crystal; symmetry; case; method; remark; result; experimental value
Mg3Be3Zn2S8; C2/m, #12; -; HSE06@PBE; -; calculated smallest valence-to-conduction band gap at the same k-point 2.888 eV; -
TiAs; Fm-3m, #225; biaxially strained by -3% in the (001) plane; optB88-vdW; -; calculated band gap 0.00 eV; unstrained TiAs (P63/mmc): band gap = 0 eV (metallic, no gap)
Mg2GeSiO6; R3, #146; biaxially strained by +1% in the (0001) plane; SevenNet-0 (machine-learned potential); -; "strain energy 2.682 meV per atom; average in-plane normal stress (+ tensile, − compressive) 4.402 GPa"; -
Ga2Al3P3As2; R3m, #160; biaxially strained by -1.5% in the (0001) plane; PBEsol+D3; -; harmonic average of the effective mass of holes over crystal directions 0.241 mₑ; -
monoclinic NaOH; -; biaxially strained by +2% in the (001) plane; GW (G₀W₀@PBE); -; calculated band gap 5.82 eV; -
Mg4InNbO8; I-4, #82; -; SevenNet-l3i5 (machine-learned potential); -; lowest zone-centre optic mode frequency (negative when imaginary) 99.84 1/cm; -
Ba2SnGeF12; C2/m, #12; -; BLYP; -; ΔEf -3.11 eV per atom; -
GeSi2O6; C2, #5; +2.4% [001] uniaxial strain; GW (G₀W₀@PBEsol); -; calculated smallest valence-to-conduction band gap at the same k-point 8.002 eV; -
GeBrI; -; sheet, +0.5% biaxial strain in its plane; PBE; doubtful; EA 4.04 eV; -
MnVP2; Pmn2_1, #31; -2% [100] uniaxial strain; PET-MAD-S 1.6 (machine-learned potential); -; volume per atom 12.0 Å³ per atom; -
MgO; Fm-3m; -2.4% biaxial strain in the (001) plane, other dimensions held; PBE; -; "harmonic average of the effective mass of holes over crystal directions 0.992 mₑ; strain energy 14.28 meV per atom; average in-plane normal stress (+ tensile, − compressive) -10.30 GPa"; -
CdZnSSe; P3m1; +2.25% shear strain between [0001] and [11-20]; PBE+D3(BJ); -; calculated smallest valence-to-conduction band gap at the same k-point 0.717 eV; Cd0.5Zn0.5S0.5Se0.5 (wurtzite, P63mc): band gap = 2.43 eV (film, 300 K, optical transmission)
BiNbO4; Cmmm, #65; -; PBEsol; without LO-TO splitting; highest Γ-point phonon frequency 733 1/cm; BiNbO4 (Pnna): highest zone-centre phonon = 894 cm⁻¹ (powder, Raman scattering at room temperature)
TiNbWN3; Pm; -; r²SCAN+rVV10; -; density of states within about 0.4 eV of the Fermi energy 0.211 states/eV per atom; -
Ta2AsP; P-6m2, #187; -; SevenNet-0 (machine-learned potential); without LO-TO splitting; highest Γ-point phonon frequency 301 1/cm; -
AlVC2; P3m1, #156; -; AM05; -; "density of states within about 0.4 eV of the Fermi energy 0.364 states/eV per atom; largest single-site spin moment (m_max) 0.019 Bohr magnetons"; -